Crystal  Symmetry  System  observed  Functional  Volume [Å³/atom]
Hf$_3$ZrO$_8$  No. 121  -  -  GGA-PBEsol  10.9
Pb$_2$ZrSnO$_6$  No. 99  -  -  revPBE  15.1
NbP  No. 109  +1% biaxial strain in the (001) plane  -  GGA-PBE  16.1
MnP-type PtGe  No. 62  -  volume = 16.08 Å³/atom (diffraction)  GGA-PBEsol  16.2
PbSnSe2  R-3m  -  -  GGA-PBE  29.0
AlBAsSb  No. 160  -  -  PBE+D3(BJ)  20.9
TaMoCo$_2$  No. 65  -  -  GGA-PBEsol  13.0
TaOS  No. 65  -  -  r²SCAN  15.3